DFT results

DFT-r2SCAN gives orthorhombic AgCl$_2$Cs a volumetric mass density of 4.30 g/cm^3, a formation energy with respect to competing phases of -4 meV per atom and a cohesive energy per atom of 3.01 eV per atom.
Experiment gives O5PTa (P21/c) a volume of 14.08 Å³/atom (diffraction). DFT-r2SCAN predicts that O$_5$PTa in Pna2$_1$, No. 33 has a V/N of 14.5 Å^3/atom.
r2SCAN+rVV10 predicts that PdBr2F in Immm has a Q$_{LSP}$ (−ε′/ε″) at 1550 nm of 0.00, a spectral reflectance at 1550 nm of 22 % and a reflectance contrast between polarisations at 1550 nm of 17 points.
DFT-HSE06 gives Ba5Zr5Ge2S19 in P21/m a calculated minimum direct band gap of 1.86 eV.